Simulation summary

Task: estimate the DFT (PBEsol) result for LiLaTe2 in R-3m.
Answer: elastic stiffness c13 21.87 GPa, elastic stiffness c33 47.04 GPa, elastic stiffness c44 14.96 GPa, Poisson's ratio (Hill) 0.284, isotropic aggregate V_P 3.183 km/s and polycrystalline transverse sound velocity 1.750 km/s

Task: estimate the PET-MAD-S 1.6+D3(BJ) (machine-learned potential) result for C6H6IAs in P21/m.
Answer: volume per atom 14.0 Å³ per atom

Q: What does r2SCAN meta-GGA give for As2S2Se in Pnnm?
A: The volume per atom is 23.3 Å³ per atom.

Task: estimate the r²SCAN+rVV10 result for CoTi2Te4 in C2/m.
Answer: density of states within about 0.2 eV of the Fermi energy 0.726 states/eV per atom

Task: estimate the DFT-LDA result for SrCd4Ge3 in P4/mmm (remark: doubtful: it includes the strain energy of another functional's geometry).
Answer: enthalpy of formation -0.16 eV atom⁻¹

Q: What does DFT-LDA give for Co3Zn2Pb in P-3m1?
A: The computed energy gap is 0.00 eV.

Task: estimate the HSE06 hybrid DFT result for Bi2O2Se in I4/mmm.
Answer: computed energy gap 1.15 eV

Q: What does r2SCAN meta-GGA give for RhCo3 in P-6m2?
A: The volume per atom is 11.7 Å³ per atom.

Task: estimate the MACE-MPA-0 (machine-learned potential) result for CoAg2Cu3 in P3m1.
Answer: compression modulus 114 GPa

Q: What does DFT (PBEsol) give for CaC2 in I4/mmm (pressurized to 8 GPa)?
A: The lattice parameter a is 3.663 angstrom, the cell length c is 6.210 angstrom, the theoretical density is 2.554 g/cm³, the average distance from each atom to its closest neighbor is 1.664 angstrom, the shortest C–neighbor distance in the first coordination shell is 1.257 angstrom and the maximum distance from C to its first-shell neighbors is 1.257 angstrom.
In experiments on CaC2 (I, tetragonal, I4/mmm) at ambient pressure, a = 3.89, c = 6.38 Å. In experiments on CaC2 (I4/mmm) at ambient pressure, the density is 2.22 g/cm³ (specific gravity).

Task: estimate the HSE06+D3(BJ) result for C32H30O8S2 in P-1.
Answer: computed energy gap 1.22 eV

Q: What does r²SCAN0 give for CdSnP2 in P-4m2?
A: The computed energy gap is 1.52 eV.
Experiment gives CdSnP2 (I-42d) a band gap of 1.17 eV.

Task: estimate the MACE-MPA-0 (machine-learned potential) result for MnRhIr6 in Fmmm.
Answer: lowest optical phonon frequency at Γ (imaginary shown as negative) 97.96 cm⁻¹

Q: What does HSE06 hybrid DFT give for MgCd5Se6 in P-62m?
A: The volume per atom is 27.2 Å³ per atom.

Task: estimate the optB88-vdW result for CoNiSe3 in R-3.
Answer: density of states within about 0.2 eV of the Fermi energy 0.824 states/eV per atom

Q: What does HSEsol give for CaCoNiGe2 in I-4m2 (-1% equibiaxial strain in (001))?
A: The computed energy gap is 0.00 eV.